With DFT (PBEsol), we obtain for a sheet of TiSSe an average nearest-neighbour interatomic distance of 2.461 angstrom, a distance between the outermost atomic planes of 3.114 angstrom, a cell length a of 3.360 angstrom and a ⟨d⟩ from the Ti site to its 6 NNs of 2.490 angstrom.
Calculations on geikielite (MgTiO3) (R-3) with MACE-MPA-0 (machine-learned potential) yield a compression modulus of 161 GPa. Experimentally, MgTiO3 (R-3) has a bulk modulus of 161 GPa (single crystal, high-pressure single-crystal X-ray diffraction).
Calculations on B2 TiOs with SevenNet-0 (machine-learned potential) yield a V/N of 15 Å^3/atom. Experiment gives it a volume of 14.61 Å³/atom (diffraction).
With DFT (PBEsol), we obtain for MoTaW$_{2}$ (P4/mmm) (remark: without LO-TO splitting) a highest-frequency Γ mode without LO–TO splitting of 235 cm-1.
With DFT (PBE), we obtain for CaFeSn$_{2}$O$_{6}$ (Amm2) (at 8 GPa) a V/N of 12 Å^3/atom.
With WC+U, we obtain for AgCuCr2O4 (C2/m) (remark: doubtful) a CBM effective mass of 0.70 m_0.
With DFT (LDA), we obtain for CoPt4Ni3 (P4mm) a DOS near E$_{F}$ (about ±0.2 eV) of 1.470 states/eV per atom, a spin polarisation near the Fermi level of -43.92 % and a largest local spin magnetic moment μ$_{spin}$ of 1.743 μ_B.
Calculations on MnHgTe2 (R3m) with DFT (PBEsol) (remark: not the ground state) yield a cell length a of 4.529 angstrom, a c-axis lattice parameter of 21.76 angstrom, a crystallographic density D$_{x}$ of 6.583 g/cm3 and an average nearest-neighbour interatomic distance of 2.717 angstrom.
Calculations on demicheleite-(Cl) (BiSCl) (Pnma) (-1.5% uniaxial strain along [010]) with PBE+D3(BJ) yield a longest Bi bond length in the first coordination shell of 2.920 angstrom and a mean strain normal to the load axis of 0.530 %.
Calculations on Ti2HF (P-4m2) with DFT (PBE) yield a cell length a of 2.938 angstrom, a c-axis lattice parameter of 5.328 angstrom, a crystallographic density D$_{x}$ of 4.178 g/cm3 and an average nearest-neighbour interatomic distance of 1.908 angstrom.
Calculations on LaAgO$_{2}$ (P$\bar{6}$m2) with DFT (PBEsol) yield a computed band gap E$_{g}$ of 0.0 eV.
Calculations on face-centered cubic Ru with DFT (LDA) yield a DOS near E$_{F}$ (about ±0.2 eV) of 1.022 states/eV per atom, an average band velocity magnitude at E$_{F}$ of 7.142 10⁵ m/s, a shear modulus (VRH average) of 211.3 GPa, a Hill Young's modulus E$_{H}$ of 529.3 GPa, an elastic stiffness c11 of 544.2 GPa and an elastic stiffness c12 of 262.3 GPa. Measurements on Ru (P63/mmc) find a shear modulus of 176 GPa. Measurements on Ru (cph, P63/mmc) find a Young's modulus of 417 GPa.
Calculations on OsRuB$_{4}$ (Pmm2) (+2% biaxial strain in the (001) plane) with MACE-MPA-0 (machine-learned potential) yield a V/N of 9 Å^3/atom.
Calculations on LaLuO$_{3}$ (P3m1) with DFT (r2SCAN) yield a V/N of 15 Å^3/atom.
Calculations on beta-LiGaO$_{2}$ with MS2 yield a computed band gap E$_{g}$ of 3.5 eV. Measurements on it find a band gap of 5.6 eV (orthorhombic).
Calculations on Ti$_{3}$VNi$_{2}$ (Fd$\bar{3}$m) with DFT (PBE) yield a cell length a of 11.13 angstrom.
Calculations on Al$_{2}$NP (P$\bar{6}$m2) with SCAN yield a CBM effective mass of 0.15 m_0.
With DFT (PBEsol), we obtain for AuAg2Sn (Amm2) a computed band gap E$_{g}$ of 0.0 eV.
With DFT (PBE), we obtain for Hf$_{4}$Ni$_{4}$Si$_{7}$ (I4/mmm) a largest local spin magnetic moment μ$_{spin}$ of 0.000 μ_B.
Calculations on zinc-blende AlSb (+1.5% biaxial strain in the (111) plane) with DFT (r2SCAN) yield a V/N of 30 Å^3/atom. As measured, unstrained AlSb (F-43m) has a volume of 28.86 Å³/atom (diffraction).
With PET-OMat-S (machine-learned potential), we obtain for spinel Co2TiO4 (Fd-3m) (remark: without LO-TO splitting) a highest-frequency Γ mode without LO–TO splitting of 727 cm-1. As measured, Co2TiO4 (alloy, Fd-3m) has a highest zone-centre phonon of 701.8 cm⁻¹ (Raman).
Calculations on CsAuSe (Cmcm) with DFT (r2SCAN) yield a CBM effective mass of 0.37 m_0.
Calculations on rutile HfO$_{2}$ with GW (G0W0@PBEsol) yield a computed band gap E$_{g}$ of 5.6 eV. In the lab, HfO2 (monoclinic, P21/c) shows a band gap of 5.7 eV.
Calculations on GeSiO4 (I-4) (-2% biaxial strain in the (001) plane) with rigid-ion Morse (force field) yield a direction-averaged in-plane stress σ$_{ip}$ (positive for tension) of -1.746 GPa.
Calculations on AgGa$_{2}$ (I4/mmm) with PET-MAD-S 1.6 (machine-learned potential) yield a formation energy per atom of 0.1 eV/atom.
Calculations on CrNiAs2Se6 (C2) with DFT (PBE) yield a net magnetic moment μ of 0.2 μB/atom.
With DFT (PBE), we obtain for RbLaTi$_{2}$S$_{6}$ (P4/mmm) a DOS near E$_{F}$ (about ±0.2 eV) of 0.199 states/eV per atom.
Calculations on GaTe (P6$_{3}$mc) with PBE+D3(BJ) yield a formation energy per atom of -0.3 eV/atom. Experiment gives GaTe (C2/m) a formation enthalpy of -78.8 kJ/mol, or -0.40835 eV/atom (298 K, calorimetry).
Calculations on Hf$_{3}$VO$_{8}$ (Cmmm) (on the lattice of Hf3ZrO8) with DFT (PBEsol) (remark: doubtful) yield a DOS near E$_{F}$ (about ±0.4 eV) of 0.216 states/eV per atom and a spin polarisation near the Fermi level of 99.57 %.
With WC, we obtain for BaSnGe$_{3}$O$_{9}$ (P$\bar{6}$c2) (at 16 GPa) a CBM effective mass of 0.44 m_0.
With Stillinger-Weber (force field), we obtain for Hg2SSe (P3m1) a V/N of 27 Å^3/atom.
With DFT (PBEsol), we obtain for baddeleyite TiO$_{2}$ a crystallographic density D$_{x}$ of 4.635 g/cm3, an average nearest-neighbour interatomic distance of 1.909 angstrom, a cell length a of 4.780 angstrom, a b of 4.861 angstrom, a c-axis lattice parameter of 5.002 angstrom and a conventional unit cell angle β of 100.1 deg. Measurements on it find a density of 4.72 g/cm³ (akaogiite).